IrSb2 [Fm-3m, no. 225] was studied in r2SCAN+rVV10, where its calculated electronic band gap equals 0.0 eV. Measurements on IrSb2 (P21/c) find a band gap of 0.98 eV (polycrystal, from high-temperature transport measurements).
CdZn2In2O6 [R3m] (at 10 GPa) was studied in MACE-MPA-0 (machine-learned potential), where its min. optical phonon freq. at Γ (imag. as negative) equals 38.24 1/cm.
MoAl [P4/mmm] was studied in r²SCAN, where its density of states within about 0.2 eV of the Fermi energy equals 0.592 states/eV per atom and its average vF equals 7.409 10⁵ m/s.
Within r²SCAN, BaYIn2 [P4/mmm, no. 123] is found to have a formation energy per atom of -0.6 eV atom⁻¹.
CuInSe2 [I-42m, no. 121] was studied in r2SCAN+D4, where its static dielectric constant equals 11. In experiments on CuInSe2 (I-42d), the static permittivity is 13.6.
Within r²SCAN, MgZn2S3 [I-4m2, no. 119] (at p = 1 GPa) is found to have an a-axis length of 3.851 Å, a unit-cell edge length c of 16.39 Å, a crystal density of 3.434 g/cm³, a nearest-neighbor distance averaged over all atoms of 2.347 Å, a shortest S nearest-neighbour distance of 2.332 Å and a longest S bond length in the first coordination shell of 2.415 Å.
SrCaHf2N4 [P4mm, no. 99] (+0.8% isotropic strain within the (001) plane) was studied in r²SCAN, where its strain energy equals 1.395 meV atom⁻¹ and its avg. in-plane stress (+ = tension) equals 1.714 GPa.
Ag2InGaGeO6 [C2, no. 5] was studied in GGA-PBEsol, where its K0 equals 108 GPa.
Within LDA, AgCuSn [Cc, no. 9] (remark: doubtful: it includes the strain energy of another functional's geometry) is found to have a formation energy per atom of 0.1 eV atom⁻¹.
Within GGA-PBEsol, In7N2P4As [R3m, no. 160] (uniaxial strain ε = -2.25% along [11-20]) is found to have a volume of 23 Å^3/atom.
Within MEAM (force field), A15 V3Pt [Pm-3n] (+0.8% biaxial strain in the (001) plane) is found to have a strain energy of 1.721 meV atom⁻¹ and an avg. in-plane stress (+ = tension) of 2.427 GPa.
HgSb2F8 [C2/m] was studied in r²SCAN, where its crystal density equals 5.529 g/cm³, its nearest-neighbor distance averaged over all atoms equals 2.049 Å, its b-axis length equals 7.185 Å, its unit-cell edge length c equals 5.244 Å, its lattice angle β of the conventional cell equals 108.4 ° and its average bond length from Sb to its 8 closest atoms equals 2.490 Å.
Within PET-OMAD-S (machine-learned potential), tetragonal zircon BiVO4 [I4_1/amd, no. 141] (+1.5% isotropic strain within the (001) plane) is found to have a volume of 15 Å^3/atom. Experimentally, unstrained BiVO4 (I41/amd) has a volume of 14.63 Å³/atom (diffraction).
TiRuNiAl [F-43m, no. 216] was studied in OFR2, where its density of states within about 0.2 eV of the Fermi energy equals 0.733 states/eV per atom and its average vF equals 3.287 10⁵ m/s.
Within GGA-PBEsol, RbK2Nb3O9 [P3m1, no. 156] (remark: doubtful) is found to have a hole effective mass (harmonic mean over directions) of 1.671 m_0.
Within HSE, In4TeN3 [Pm-3m, no. 221] is found to have a calculated electronic band gap of 0.0 eV.